DFT results

Calculations on Ca4MgO5 in I4 with r2SCAN+rVV10 yield a volume of 13 Å³/atom.

With r2SCAN+D4, we obtain for ScSbS3 in R3m a formation energy of -1.2 eV/atom.

With r2SCAN+rVV10, we obtain for LiVP4O12·6H2O in P-1, No. 2 a shear modulus of 11 GPa and a Young's modulus of 29 GPa.

With a hybrid's calculation of manganese's light (HSE06 ΔSCF on r2SCAN+U's structure, scaled to measurement), we obtain for ZnSO4 in F-43m an energy of Mn²⁺'s emission of 2.586 eV.

With HSE06+D3, we obtain for MoOF3 in Imm2 a volume of 13 Å³/atom.

In the lab, NiSi (Pnma) shows a work function of 4.84 eV (approximate value). With r²SCAN, we obtain for the (110) surface of B2 NiSi in Pm-3m (no spin) a work function of 4.7 eV.

Calculations on Cd4In2MnTe8 in I-4m2, No. 119 with r2SCAN+rVV10 yield a calculated band gap of 1.2 eV.

With r2SCAN+rVV10, we obtain for Li3Ba2NbN4 in C2/c a formation energy of -1.0 eV/atom.

Calculations on ZnAlON in Pmc21 with r2SCAN+rVV10 yield a density of 4.64 g/cm³, an energy above competing phases of -3 meV/atom and a cohesive energy of 5.00 eV/atom.

With r²SCAN, we obtain for Se4SnSr2 in Ama2, No. 40 an electronic permittivity by r2SCAN of 5.66.

Calculations on the (01-12) surface of MoB3 in R-3m with r²SCAN (remark: on (01−12), O next to B and Mo, H to B) yield an energy of H2O's fragments side by side in r2SCAN of -2.42 eV.

Calculations on Co4NbZr in F-43m, No. 216 with r²SCAN yield a density of 8.64 g/cm³, an energy above competing phases of 83 meV/atom, a cohesive energy of 5.27 eV/atom and a states at Fermi level of 0.95 per eV per atom.